Computed values

PBEsol run on Pt5Al3 [Pbam, orthorhombic] finished: a = 5.411 Å, b-axis lattice constant = 10.75 Å, c-axis lattice parameter = 3.954 Å [experimental value: a = 5.417, b = 10.704, c = 3.956 Å (Ge3Rh5 type, powder XRD with LaB6 standard, on the paper's own axes)]
PBEsol run on GeSiN2O [P21, monoclinic] finished: a = 5.372 Å, b-axis lattice constant = 4.988 Å, c-axis lattice parameter = 5.388 Å, ρ = 3.726 g/cm3, average nearest-neighbor distance = 1.699 Å, conventional unit cell angle β = 116.7 degrees
PBEsol run on epsilon-indium sulphide finished: a = 6.574 Å, c-axis lattice parameter = 17.61 Å [experimental value: a = 6.561, c = 17.57 Å (diffraction)]
PBEsol run on ordered Cs0.5Rb0.5SbO3 [Fm-3m, cubic] finished: a = 8.177 Å
PBEsol run on cadmium metastannate [R32, rhombohedral], Al on the Cd site (Al_Cd), 1 in 6 finished: a = 5.503 Å, c-axis lattice parameter = 14.44 Å, average nearest-neighbor distance at the 6-coordinate dopant site = 2.017 Å, ΔV_atom/V_atom = -2.630 %
PBE run on HgMnTe2 [P-4m2, tetragonal], In on the Hg site (In_Hg), 1 in 8 finished: a = 4.591 Å, c-axis lattice parameter = 6.398 Å, average nearest-neighbor distance at the 4-coordinate dopant site = 2.891 Å, ΔV_atom/V_atom = 0.704 %
PBEsol run on AuCuSn2 [P-6m2, hexagonal] finished: a = 4.231 Å, c-axis lattice parameter = 10.51 Å
PBEsol run on Ti3VC2N2 [R3m, rhombohedral] finished: a = 2.979 Å, c-axis lattice parameter = 29.11 Å
PBE+D3(BJ) run on NbMoS4 [P-6m2, hexagonal] finished: a = 3.224 Å, c-axis lattice parameter = 11.94 Å
PBE run on aluminium tantalate [Cmc21, orthorhombic] finished: a = 3.629 Å, b-axis lattice constant = 16.12 Å, c-axis lattice parameter = 5.025 Å, ρ = 6.146 g/cm3, average nearest-neighbor distance = 1.849 Å, mean nearest-neighbour (NN) distance of tantalum for a coordination number of 5 = 1.958 Å [experimental value: AlTaO4 (alumotantite, Pbcn): density 7.47 g/cm³]
PBEsol run on TiSi2O6 [C2], Er substituting for Ti, 1 in 4 finished: a = 9.663 Å, b-axis lattice constant = 4.924 Å, c-axis lattice parameter = 5.727 Å, average nearest-neighbor distance at the 4-coordinate dopant site = 2.040 Å, ΔV_atom/V_atom = 2.968 %
r2SCAN run on beta-moly disilicide, P on the Si site (P_Si), 16.7% P finished: a = 4.592 Å, c-axis lattice parameter = 6.607 Å, average nearest-neighbor distance at the 10-coordinate dopant site = 2.612 Å, ΔV_atom/V_atom = 0.456 %
PBE run on ZrTi3Si8 [C222] finished: a = 8.392 Å, b-axis lattice constant = 8.680 Å, c-axis lattice parameter = 4.882 Å
PBE run on ordered CuGa0.5Al0.5S2 [I-4, tetragonal], Hg on the Al site (Hg_Al), 1 in 4 finished: a = 5.370 Å, c-axis lattice parameter = 10.76 Å, average nearest-neighbor distance at the 4-coordinate dopant site = 2.529 Å, ΔV_atom/V_atom = 2.150 %
PBEsol run on Ca3PCl3 [Pm-3m, cubic], S on the P site (S_P), 1 in 4 finished: a = 5.601 Å, average nearest-neighbor distance at the 6-coordinate dopant site = 2.838 Å, ΔV_atom/V_atom = -1.294 %
r2SCAN run on Nb3AsP2 [Imm2], Pb substituting for As (site 2 of 2), 16.7% Pb finished: a = 3.407 Å, b-axis lattice constant = 10.19 Å, c-axis lattice parameter = 11.55 Å, average nearest-neighbor distance at the 6-coordinate dopant site = 2.746 Å, ΔV_atom/V_atom = 1.557 %
PBE run on Li2CoTiO4 [C2/m, monoclinic] finished: a = 9.898 Å, b-axis lattice constant = 2.942 Å, c-axis lattice parameter = 5.118 Å, conventional unit cell angle β = 100.1 degrees
r2SCAN run on Ta2W2CN3 [Imm2, orthorhombic] finished: a = 2.932 Å, b-axis lattice constant = 11.44 Å, c-axis lattice parameter = 5.057 Å, ρ = 15.34 g/cm3, average nearest-neighbor distance = 2.196 Å, shortest interatomic distance = 2.182 Å
PBE run on Ge2Sn6PO15 [Pmm2, orthorhombic] finished: a = 6.412 Å, b-axis lattice constant = 6.780 Å, c-axis lattice parameter = 7.020 Å
PBEsol run on γ-trisilicon tetranitride [Fd-3m, cubic] finished: a = 7.766 Å [experimental value: a = 7.738 Å (γ, spinel)]
PBE+D3(BJ) run on NbSn2Se6 [C2/m, monoclinic] finished: a = 13.53 Å, b-axis lattice constant = 3.694 Å, c-axis lattice parameter = 8.959 Å, ρ = 6.075 g/cm3, average nearest-neighbor distance = 2.646 Å, conventional unit cell angle β = 101.0 degrees
PBE run on ordered Sc0.5In0.5N [R-3m, rhombohedral], Al on the Sc site (Al_Sc), 1 in 7 finished: a = 3.262 Å, c-axis lattice parameter = 15.74 Å, average nearest-neighbor distance at the 6-coordinate dopant site = 2.162 Å, ΔV_atom/V_atom = -1.601 %
PBE run on Ti2AlN [P63/mmc] finished: a = 2.995 Å, c-axis lattice parameter = 13.64 Å, ρ = 4.287 g/cm3, average nearest-neighbor distance = 2.271 Å, shortest interatomic distance = 2.083 Å [experimental value: a = 2.999, c = 13.65 Å, density 4.31 g/cm³ (hexagonal H phase, 298 K, calculated from lattice parameters)]
PBE+D3(BJ) run on NbWMo2S8 [P-6m2, hexagonal], In on the Mo site (In_Mo), 1 in 8 finished: a = 3.222 Å, c-axis lattice parameter = 23.97 Å, average nearest-neighbor distance at the 6-coordinate dopant site = 2.548 Å, ΔV_atom/V_atom = 1.705 %